RbC3O3N7 (Pca21): calculated and measured properties

Volume: calculated: DFT-r2SCAN 13.62 Å³/atom | experiment: 13.39 Å³/atom (153 K, diffraction)